Formula; Symmetry; Theory; Result; lab value
Ba3Nb5O14N; Cm; r2SCANh; "calculated direct gap Eg^dir 2.22 eV; ρ 5.72 g/cc"; -
CdAs2; C2221; DFT-HSE06; calculated direct gap Eg^dir 1.81 eV; -
Ba2BiIrO6; C2/m; DFT-HSE06; calculated direct gap Eg^dir 1.20 eV; -
(SOF3)(BF4); R3m; DFT-HSE06; calculated direct gap Eg^dir 7.35 eV; -
Ba2Ge4Te3Se7; F-43m; r2SCAN+rVV10; calculated direct gap Eg^dir 1.17 eV; -
CuCrS2; P63mc; DFT-HSE06; calculated direct gap Eg^dir 2.19 eV; CuCrS2 (R3m): smallest direct gap 1.21 eV (nanostructure, UV-vis-NIR absorption)
HgGe4Si3O12; P63; DFT-HSE06; "calculated direct gap Eg^dir 4.77 eV; ρ 3.15 g/cc"; -
ZnAlF5; C2/c; DFT-r2SCAN; calculated direct gap Eg^dir 6.14 eV; -
Si2O(O2)3; R-3m; DFT-HSE06; calculated direct gap Eg^dir 4.64 eV; -
ScAlRhTa3O6F12; P-1; DFT-HSE06; "calculated direct gap Eg^dir 2.87 eV; calculated electronic band gap Eg with SOC included 2.84 eV"; -
RuAsSe; P21; DFT-HSE06; calculated direct gap Eg^dir 1.92 eV; -
NaBaAsSe3; P-3; r2SCAN+D3; calculated direct gap Eg^dir 2.37 eV; -
TlI-type silver chloride; -; DFT-HSE06; calculated direct gap Eg^dir 3.52 eV; AgCl (Fm-3m): smallest direct gap 5.15 eV
CsCuZnTiSe4; Pc; HSEsol; "calculated direct gap Eg^dir 2.95 eV; ρ 4.26 g/cc"; -
ZnBe3Te4; Cm; DFT-r2SCAN; calculated direct gap Eg^dir 2.59 eV; -
CaSi(BO3)2; R-3; DFT-HSE06; calculated direct gap Eg^dir 7.96 eV; -
wurtzite zinc selenide; P63mc; DFT-HSE06; "calculated direct gap Eg^dir 2.52 eV; calculated electronic band gap Eg with SOC included 2.38 eV"; band gap 2.8 eV (wurtzite), band gap 2.8 eV (wurtzite, 0 K, direct)
MgCd2As2; P42/nmc; DFT-HSE06; calculated direct gap Eg^dir 0.61 eV; -
K3In13As10; R3m; DFT-HSE06; calculated direct gap Eg^dir 0.50 eV; -
Cs6Ni3Sb2P4; Cmcm; DFT-r2SCAN; calculated direct gap Eg^dir 0.50 eV; -
Li3ScTiV3Co5Ge5; Cm; DFT-HSE06; calculated direct gap Eg^dir 1.61 eV; -
PbAs2Te4; C2/m; DFT-HSE06; calculated direct gap Eg^dir 1.03 eV; -
cadmium thioaluminate; Imma; DFT-HSE06; calculated direct gap Eg^dir 3.59 eV; CdAl2S4 (tetragonal, I-4): band gap 4.2 eV (approximate)
PtSnTe; Pca21; DFT-HSE06; calculated direct gap Eg^dir 0.38 eV; -